First-principles data

1. Th3P4-type Nd$_3$Te$_4$: vdW-DF3-opt2 formation energy -1.47 eV per atom
2. Na3MoO4Cl in P4/nmm: BLYP formation energy -2.19 eV per atom
3. hexagonal magnesium diboride: r²SCAN+rVV10 formation energy -0.19 eV per atom; vs experimental value: formation enthalpy -13.3 kcal/mol (298 K)
4. AlB2-type yttrium diboride in P6/mmm: rev-vdW-DF2 formation energy -0.63 eV per atom
5. MnCoNiLi$_3$O$_6$ in C2: BEEF-vdW formation energy -1.62 eV per atom
6. Sn$_3$CdCs$_2$Se$_8$ in P2$_1$2$_1$2$_1$: rVV10 formation energy -0.64 eV per atom
7. orthorhombic strontium metaplumbate in Pnma: optB86b-vdW formation energy -1.90 eV per atom; vs experimental value: formation enthalpy -949.4 kJ/mol (powder, 298.15 K, isoperibol solution calorimetry in 6M HCl)
8. YbKSiS$_4$ in P2$_1$: HSE06+D3 formation energy -1.54 eV per atom
9. Lu$_5$Ge$_3$ in P6$_3$/mcm: PET-OMATPES (a learned potential that was trained on r²SCAN), at its own relaxed structure and not DFT's formation energy -0.90 eV per atom; vs experimental value: formation enthalpy -745 kJ/mol (give or take 0.023, at 298 K)
10. rock-salt thorium nitride in Fm$\bar{3}$m: HSE06 hybrid DFT formation energy -1.65 eV per atom; vs experimental value: formation enthalpy -391.2 kJ/mol (298 K)
11. MgAl2O4 spinel in Fd-3m: BEEF-vdW, with its ensemble's spread formation energy -3.00 eV per atom; vs experimental value: formation enthalpy -2299.1 kJ/mol (298.15 K, oxide melt solution calorimetry)
12. α-P4S3 in Pnma: BEEF-vdW formation energy -0.17 eV per atom; vs experimental value: formation enthalpy -53.5 kcal/mol, or -0.331 eV/atom (298 K)
13. GdMnO3 in Pnma: rev-vdW-DF2 formation energy -2.80 eV per atom
14. wurtz-kesterite SnZnLi$_2$Se$_4$: r2SCAN meta-GGA formation energy -0.95 eV per atom
15. Bi2ZnB2O7 in Pba2: r²SCAN+D3 formation energy -1.96 eV per atom
16. chalcopyrite silver gallium diselenide: DFT (PBEsol) formation energy -0.41 eV per atom; vs experimental value: formation enthalpy -239.4 kJ/mol, or -0.6203 eV/atom (298 K, EMF)
17. PbBi2S4 in Pnma: r²SCAN, corrected for spin-orbit coupling formation energy -0.36 eV per atom
18. ICl (iodine chloride) in P2$_1$/c: r²SCAN+rVV10 formation energy -0.25 eV per atom; vs experimental value: formation enthalpy -8.44 kcal/mol (α, 298 K)
19. IrGe in Pnma: B3LYP formation energy -0.38 eV per atom; vs experimental value: formation enthalpy -66.21 kJ/mol (direct synthesis calorimetry)
20. scheelite-type lead(II) molybdate: revPBE+D3 (remark: D3 may have made this false) formation energy -1.78 eV per atom; vs experimental value: formation enthalpy -1051.9 kJ/mol (wulfenite, 298.15 K)
21. FePS$_3$ (iron thiophosphate) in C2/m: B3LYP (remark: it relaxed far from the starting structure) formation energy -0.50 eV per atom
22. Al$_2$Fe$_3$Si$_4$ in Cmcm: MACE-MPA-0 (a learned potential that was trained on PBE), at its own relaxed structure and not DFT's formation energy -0.42 eV per atom
23. UO2 in Fm-3m: DFT (PBEsol) formation energy -3.28 eV per atom; vs experimental value: formation enthalpy -3.745 eV/atom (CaF2 type, 298 K)
24. CaCl2-type calcium dibromide in Pnnm: B3LYP formation energy -2.33 eV per atom; vs experimental value: formation enthalpy -682.8 kJ/mol, or -2.359 eV/atom